hexagonal WC | OFR2 | cell length a: 2.909 Å | c: 2.838 Å [experiment: a = 2.9, c = 2.83 Å (hexagonal)]
Tl$_3$TaS$_4$ [I$\bar{4}$3m] | r2SCAN-L | cell length a: 7.771 Å [experiment: a = 7.67 Å (diffraction)]
K$_2$Si$_2$O$_5$ [Cc] | optB88-vdW | cell length a: 16.258 Å | b-axis length: 11.302 Å | c: 9.930 Å | interaxial angle β: 115.67 degrees
Nd$_{10}$OSe$_{14}$ [I4$_1$/acd] | LDA | cell length a: 15.377 Å | c: 20.314 Å [experiment: a = 15.598, c = 20.629 Å (293 K, diffraction)]
Ta4AlC3 [P63/mmc] | MS2 | cell length a: 3.112 Å | c: 24.079 Å [experiment: a = 3.108, c = 24.057 Å (polycrystal, XRD)]
Zn$_2$MoO$_4$(SeO$_3$) [P2$_1$] | HSE06 | cell length a: 5.148 Å | b-axis length: 8.523 Å | c: 7.344 Å | interaxial angle β: 99.25 degrees
A15 V$_3$Ga [Pm$\bar{3}$n] | optB88-vdW | cell length a: 4.768 Å [experiment: a = 4.826 Å]
inverse spinel MgFe$_2$O$_4$ [Imma] | vdW-DF-cx | cell length a: 5.849 Å | b-axis length: 5.954 Å | c: 8.267 Å
K$_2$Mn(SO$_4$)$_2$·2H$_2$O [P$\bar{1}$] | AM05 | cell length a: 6.595 Å | b-axis length: 7.555 Å | c: 10.773 Å | α: 72.25 degrees | interaxial angle β: 73.78 degrees | unit cell angle ∠(a, b): 68.47 degrees
V$_2$C [Pbcn] | revPBE | cell length a: 4.568 Å | b-axis length: 5.756 Å | c: 5.051 Å [experiment: a = 4.57, b = 5.742, c = 5.026 Å (diffraction, on the paper's own axes)]
ZrAu$_2$ [I4/mmm] | BLYP | cell length a: 3.684 Å | c: 8.937 Å [experiment: a = 3.53 Å (MoSi2 type)]
K$_4$Ge(P$_2$S$_6$)$_2$ [C2/c] | optB86b-vdW | cell length a: 11.937 Å | b-axis length: 7.743 Å | c: 23.246 Å | interaxial angle β: 99.62 degrees
CrB-type ZrPt | PBEsol | cell length a: 3.399 Å | b-axis length: 10.302 Å | c: 4.269 Å
rocksalt ScN | rev-vdW-DF2 | cell length a: 4.488 Å [experiment: a = 4.502 Å (rocksalt)]
spinel CdCr$_2$S$_4$ | BEEF-vdW | cell length a: 10.381 Å [experiment: a = 10.19 Å (spinel)]
cubic GaV$_4$S$_8$ | HSEsol | cell length a: 9.707 Å [experiment: a = 9.661 Å (300 K, X-ray powder diffraction)]